Simulation summary

compound; space group; functional; remark; volume [Å^3/atom]; experiment
NaOsO3; Pnma; GGA-PBEsol; -; 10.8; -
WOF4; P-1; r²SCAN; -; 14.8; WOF4 (C2/m): volume = 14.86 Å³/atom (diffraction)
barium boride; Pm-3m; BEEF-vdW; -; 11.2; volume = 11.11 Å³/atom (diffraction)
beta-dipotassium chromate; -; PBE+D3; -; 16.8; volume = 16.84 Å³/atom (diffraction)
NbNi₃; Pmmn; RPBE; -; 12.7; volume = 12.32 Å³/atom (diffraction)
γ'-molybdenum monocarbide; -; OFR2; -; 10.4; -
chalcopyrite zinc tin diphosphide; I-42d; HSE06; -; 22.8; -
V₅Ge₃; I4/mcm; rVV10; -; 14.1; V5Ge3 (P63/mcm): volume = 14.23 Å³/atom (diffraction)
alpha-BaZn₂As₂; Pnma; GGA-PBEsol; -; 22.4; volume = 23.19 Å³/atom (diffraction)
CeIn3; Pm-3m; revPBE; -; 26.9; volume = 25.80 Å³/atom (diffraction)
LaIn₃; Pm-3m; RPBE; -; 28.6; -
tetragonal Fe2B; I4/mcm; rev-vdW-DF2; -; 8.8; volume = 9.24 Å³/atom (diffraction)
Heusler Ru₂MnSi; -; GGA-PBEsol; -; 12.5; -
orthorhombic I; Cmce; r2SCAN+D4; -; 42.2; volume = 42.63 Å³/atom (diffraction)
rock-salt europium sulphide; Fm-3m; PBE0; -; 26.6; volume = 26.58 Å³/atom (diffraction)
PbCrO4; P21/c; HSE06+D3; D3 may have made this false; 14.4; volume = 14.62 Å³/atom (diffraction)
cubic boron antimonide; -; HSE06+D3; -; 17.2; -
α-BIBO; C2; rVV10; -; 11.4; volume = 11.13 Å³/atom (diffraction)
BaHgSe₂; Pmc2₁; optB88-vdW; -; 31.6; volume = 30.76 Å³/atom (153 K, diffraction)
CeRh3; Pm-3m; vdW-DF-cx; -; 16.1; volume = 16.28 Å³/atom (diffraction)
TaPt₃; P2₁/m; PET-MAD (a learned potential that was trained on r2SCAN), at its own relaxed structure and not DFT's; -; 15.6; volume = 15.35 Å³/atom (diffraction)
gray arsenic; -; MS2; -; 21.0; volume = 21.53 Å³/atom (diffraction)
CdI2-type manganous iodide; -; r2SCANh; -; 35.7; -
paraelectric antimony sulphoiodide; Pnma; r2SCAN+rVV10; -; 30.1; volume = 29.49 Å³/atom (diffraction)
AuCu3-type YbIn₃; -; GGA-PBEsol; -; 23.6; volume = 24.60 Å³/atom (diffraction)
K₂PdSe₁₀; Pbam; HSE06; -; 31.4; -
ilmenite nickel titanium trioxide; R-3; r²SCAN; -; 10.0; volume = 10.08 Å³/atom (diffraction)
rock-salt cobaltous oxide; -; PBE0; -; 9.6; volume = 9.68 Å³/atom (diffraction)
Pb₄(BO₃)₂(SO₄); P2₁/c; BEEF-vdW; -; 15.8; volume = 14.55 Å³/atom (294 K, diffraction)
γ-silver monoiodide; -; PBE0; -; 36.3; volume = 34.31 Å³/atom (diffraction)
osmium digermanide; C2/m; rVV10; -; 16.6; -
Cs₂Ba₃(P₂O₇)₂; P2₁2₁2₁; r2SCAN+D4; -; 17.5; volume = 17.60 Å³/atom (296 K, diffraction)